Task: estimate the PBEsol result for Mg1 Te3 Zn2 [P3m1] ((11-20) biaxial strain, ε = +0.8%).
Answer: atomic volume 30.0 A^3/atom

Task: estimate the LDA result for Ag2 Cd1 Mg1 [P4/mmm] (remark: doubtful: it includes the strain energy of another functional's geometry).
Answer: formation energy from the elements -0.15 eV atom⁻¹

Q: What does PBE give for a freestanding sheet of Sb2 Te3 (under an in-plane biaxial strain of -1%)?
A: The calculated minimum direct band gap is 0.965 eV.

Task: estimate the PET-OMAD-S+D3(BJ) (machine-learned potential) result for Al1 In1 P2 [P-4m2] (uniaxial ε_[110] = +1%, ε$_⊥$ = 0) (remark: without LO-TO splitting).
Answer: highest Γ-point phonon frequency 420 cm^-1

Task: estimate the PBE+U result for Cr1 Li3 Ni4 O8 [C2/m].
Answer: unit cell dimension a 10.15 Å, lattice constant b 5.895 Å, c lattice constant 5.900 Å and conventional unit-cell parameter β 125.4 deg

Q: What does PET-OMat-S (machine-learned potential) give for La1 Os3 Si2 [P6/mmm] (uniaxial ε_[11-20] = +2%, ε$_⊥$ = 0)?
A: The strain energy is 5.753 meV atom⁻¹ and the uniaxial normal stress (compression negative) is 5.247 GPa.

Q: What does CHGNet 0.3.0 (machine-learned potential) give for wurtzite MnN ((0001) biaxial strain, ε = +1%)?
A: The atomic volume is 9.9 A^3/atom.

Task: estimate the PBEsol result for LaAu [Cmcm] (+6.75% shear strain between [100] and [001]).
Answer: near-Fermi-level density of states (DOS, window half-width ≈ 0.2 eV) 0.734 states/eV per atom, average v$_F$ 4.374 10⁵ m/s, strain energy 11.21 meV atom⁻¹ and shear stress σ$_s$ 2.076 GPa

Q: What does PBE give for InGaO3 [Cm] (-1.6% uniaxial strain along [001])?
A: The m$_e$* is 0.19 mₑ.

Task: estimate the PET-MAD-S 1.6 (machine-learned potential) result for pyrochlore Y$_2$Ge$_2$O$_7$.
Answer: atomic volume 11.1 A^3/atom
Experiment gives Y2Ge2O7 (P43212) a volume of 13.01 Å³/atom (295 K, diffraction).

Task: estimate the r2SCAN result for C2 Mg1 Nb1 [P4/mmm].
Answer: atomic volume 11.3 A^3/atom

Task: estimate the PBE result for Ag2 Sc1 [I4/mmm] (+0.5% [110] uniaxial strain).
Answer: ⟨ε$_⊥$⟩ -0.091 %

Q: What does PBEsol give for Co2 Ni1 Pd1 [R-3m]?
A: The net magnetic moment μ is 1.05 μ_B/atom.

Q: What does PBEsol give for Mg2CdZn3O6 [R3] (-1.2% uniaxial strain along [0001])?
A: The unit cell dimension a is 5.760 Å, the c lattice constant is 15.52 Å, the ρ$_{calc}$ is 5.063 g/cm3, the mean distance to the closest neighbouring atom is 1.980 Å, the shortest Cd nearest-neighbour distance is 2.156 Å and the longest Cd bond length in the first coordination shell is 2.201 Å.

Q: What does PET-OMAD-S (machine-learned potential) give for CoNiAl2 [P4/mmm]?
A: The atomic volume is 11.5 A^3/atom.

Task: estimate the PET-OMat-S+D3(BJ) (machine-learned potential) result for S2 Si1 [Pa-3].
Answer: formation energy from the elements -0.37 eV atom⁻¹
When S2 Si1 (Ibam) is measured, the formation enthalpy is -250.6 kJ/mol, or -0.8658 eV/atom (298 K).

Q: What does r2SCAN give for L11 NiCu [R-3m]?
A: The average v$_F$ is 3.700 10⁵ m/s.

Task: estimate the PBE result for CoPd [R-3m] (+2% uniaxial strain along [0001]).
Answer: calculated E$_g$ 0.00 eV
Experiment gives unstrained Pd0.5Co0.5 (alloy) a band gap of 0 eV (metallic, no gap).

Task: estimate the LAK result for Ba1 I4 Li2 [P-42m] (remark: doubtful: it includes the strain energy of another functional's geometry).
Answer: formation energy from the elements -1.67 eV atom⁻¹

Task: estimate the PBE result for Ga1 O6 Ta1 Ti1 [P4$_2$nm] (external pressure of 5 GPa).
Answer: volume change -2.308 %

Q: What does PBE give for As1 Cl1 In1 Li1 [P-6m2] (lattice fixed to that of LiInPCl)?
A: The near-Fermi-level density of states (DOS, window half-width ≈ 0.2 eV) is 0.853 states/eV per atom and the average v$_F$ is 2.443 10⁵ m/s.

Task: estimate the GW (G0W0@PBE) result for MgZn2S3 [P3m1].
Answer: calculated minimum direct band gap 3.775 eV

Task: estimate the GW (G0W0@LDA) result for tetragonal PbTiO3 [P4mm].
Answer: calculated E$_g$ 3.20 eV

Q: What does PBE give for Cd4 S3 Se1 [P3m1] (remark: without LO-TO splitting)?
A: The highest Γ-point phonon frequency is 278 cm^-1.

Q: What does PBEsol give for Cd1 F3 Li1 [Pm-3m]?
A: The atomic volume is 16.5 A^3/atom.

Q: What does PBE give for B1 Co1 Dy1 Mn3 [P6/mmm]?
A: The atomic volume is 13.2 A^3/atom.

Q: What does PBEsol give for C1 Hf1 N1 W1 [P4/mmm]?
A: The atomic volume is 10.9 A^3/atom.

Task: estimate the r2SCAN result for As1 Br1 Ni2 [P3m1] (external pressure of 4 GPa).
Answer: net magnetic moment μ 0.37 μ_B/atom

Q: What does r2SCAN give for Al2 As5 Ga2 In1 [Cm] (+2% [010] uniaxial strain)?
A: The calculated minimum direct band gap is 0.938 eV.

Q: What does RPBE give for Bi1 Cl9 Cs3 Sb1 [P3m1]?
A: The calculated minimum direct band gap is 2.922 eV.

Task: estimate the SCAN result for Cu4 Ti1 W1 [F-43m].
Answer: near-Fermi-level density of states (DOS, window half-width ≈ 0.2 eV) 0.796 states/eV per atom, spin polarization around the Fermi energy -15.01 % and maximum site-projected spin moment 1.076 μ_B

Q: What does PBE give for Na1 W7 [P-4m2] ((110) biaxial strain, ε = +1.5%)?
A: The out-of-plane strain ε$_⊥$ for the (110) orientation is -1.649 %.